Q: What does PBE give for MoHfN2 in #187 (-4.5% equibiaxial strain in (0001))?
A: The volume is 12.0 Å³ per atom.

Task: estimate the PBE result for RbSrLaMoO6 in F-43m.
Answer: formation energy -2.46 eV per atom

Q: What does GFN1-xTB (tight binding) give for Si2CGe in #122 (-1.5% equibiaxial strain in (100))?
A: The volume is 15.9 Å³ per atom.

Q: What does r²SCAN give for CuAuGa2Se4 in I-4 (on the lattice of CuAgGa2Se4) (remark: doubtful: the gap is so narrow that the bands may be crossed or inverted)?
A: The calculated band gap is 0.12 eV.

Task: estimate the rev-vdW-DF2 result for Si3C2Ge in #156 (P = 4.5 GPa).
Answer: density of states within about 0.4 eV of the Fermi level 0.213 states/eV per atom

Q: What does PBE+D3(BJ) give for InGaPAs in P3m1 (-3% uniaxial strain along [0001])?
A: The volume is 23.9 Å³ per atom.

Task: estimate the EAM (force field) result for Cu4Au3 in #44 (remark: doubtful: it relaxed to a cell whose proportions differ from the given one's by over 8%).
Answer: lowest optical phonon at the zone centre (negative if imaginary) 38.34 cm⁻¹

Q: What does PBE give for NbTaLi2O6 in #148?
A: The calculated smallest direct gap is 3.072 eV.

Q: What does revTPSS give for Ga4NAs3 in #65 (P = 12 GPa)?
A: The density of states within about 0.2 eV of the Fermi level is 0.331 states/eV per atom.

Q: What does RPBE give for VScPb2O6 in #38 (at the lattice parameters of Pb2ScNbO6) (remark: doubtful)?
A: The hole mass (harmonic mean over directions) is 1.664 m_e.

Q: What does PBEsol give for GeSi3O8 in #143 (uniaxial strain ε = +1.6% along [0001])?
A: The mean electron effective mass is 0.63 electron masses.

Q: What does PBE give for Ag8YRb in #12?
A: The density of states within about 0.2 eV of the Fermi level is 0.329 states/eV per atom.

Q: What does SCAN give for NiRu2 in #129 (+2% equibiaxial strain in (100))?
A: The density of states within about 0.2 eV of the Fermi level is 1.281 states/eV per atom.

Task: estimate the MACE-MPA-0 (machine-learned potential) result for IrTiO4 in #65 (uniaxial strain ε = +2% along [001]).
Answer: volume 11.1 Å³ per atom

Task: estimate the HSE06+D3(BJ)-ATM result for GeSiN2O in Cc.
Answer: calculated band gap 5.45 eV

Q: What does MACE-MPA-0+D3(BJ) (machine-learned potential) give for Mg2PBr in #187 (strained +4.5% in shear between [1-100] and [11-20])?
A: The energy relative to the unstrained cell is -0.145 meV/atom and the shear stress is -0.065 GPa.

Q: What does LDA give for MoSeTe in #187?
A: The calculated smallest direct gap is 0.658 eV.

Task: estimate the PBE result for hcp Ag in #194 (remark: without LO-TO splitting).
Answer: highest zone-center phonon frequency 173 cm⁻¹

Q: What does PBE give for ZrRuBi in P-62m?
A: The density of states within about 0.2 eV of the Fermi level is 0.673 states/eV per atom.

Q: What does MACE-MPA-0+D3(BJ) (machine-learned potential) give for TiAl2SrO6 in #155 (remark: without LO-TO splitting)?
A: The highest zone-center phonon frequency is 819 cm⁻¹.

Q: What does PBEsol give for WTiO4 in Cmmm (+1% uniaxial strain along [001])?
A: The calculated band gap is 0.00 eV.

Q: What does PBEsol give for gamma-P3N5 in Imm2 (-1.2% biaxial strain in the (001) plane)?
A: The lattice constant a is 2.587 Å, the lattice constant b is 12.76 Å, the lattice constant c is 4.427 Å, the density is 3.704 g/cm³, the mean distance to the nearest neighbour is 1.665 Å and the shortest distance from N to its first shell of neighbours is 1.576 Å.
Experimentally, P3N5 (Imm2) has a = 2.613, b = 12.872, c = 4.4 Å (diffraction, on the paper's own axes). Experimentally, unstrained P3N5 (γ, Imm2) has a density of 3.65 g/cm³.

Q: What does PBE give for rock-salt GaP in #225 (remark: doubtful: it includes the strain energy of another functional's geometry)?
A: The energy relative to the zinc blende structure is 369.4 meV/atom.

Q: What does PBE give for Ge3Si in #160 (strained +2.4% in shear between [0001] and [11-20])?
A: The lowest optical phonon at the zone centre (negative if imaginary) is 68.42 cm⁻¹.

Task: estimate the PET-OMAD-S (machine-learned potential) result for Y3Ag2HgMg3 in Amm2.
Answer: shear modulus (Hill average) 19.66 GPa, Young's modulus (Hill average) 52.64 GPa, Poisson's ratio (Hill average) 0.339, longitudinal speed of sound in a polycrystal 3.631 km/s, transverse speed of sound in a polycrystal 1.794 km/s and elastic Debye temperature 211.3 K

Q: What does r2SCAN+rVV10 give for Ge2Ga2Te5 in #164 (-1.2% equibiaxial strain in (0001))?
A: The mean in-plane stress, positive in tension is -1.248 GPa.

Task: estimate the PET-OMat-S (machine-learned potential) result for alpha-berlinite AlPO4.
Answer: volume 13.7 Å³ per atom
In the lab, it shows a volume of 12.88 Å³/atom (298 K, diffraction).

Task: estimate the vdW-DF result for CuCo in #187 (+1.6% biaxial strain parallel to (10-10), zero out-of-plane strain).
Answer: net magnetic moment 0.79 μB per atom

Q: What does PBE give for GaAs in #216 (at the lattice parameters of GaP)?
A: The mean electron effective mass is 0.06 electron masses.
Experimentally, unstrained GaAs (zincblende, F-43m) has an electron mass of 0.068 m_e (300 K).

Q: What does BLYP give for HgNiO2 in R-3m?
A: The calculated band gap is 0.00 eV.

Q: What does rev-vdW-DF2 give for WSbI in #187?
A: The lattice constant a is 3.368 Å, the lattice constant c is 14.73 Å, the density is 9.925 g/cm³ and the mean distance to the nearest neighbour is 2.810 Å.

Task: estimate the PBEsol+D3(BJ)+SOC result for NaCl-type HgS (P = 4 GPa).
Answer: density of states within about 0.2 eV of the Fermi level 0.419 states/eV per atom and mean Fermi velocity 6.430 10⁵ m/s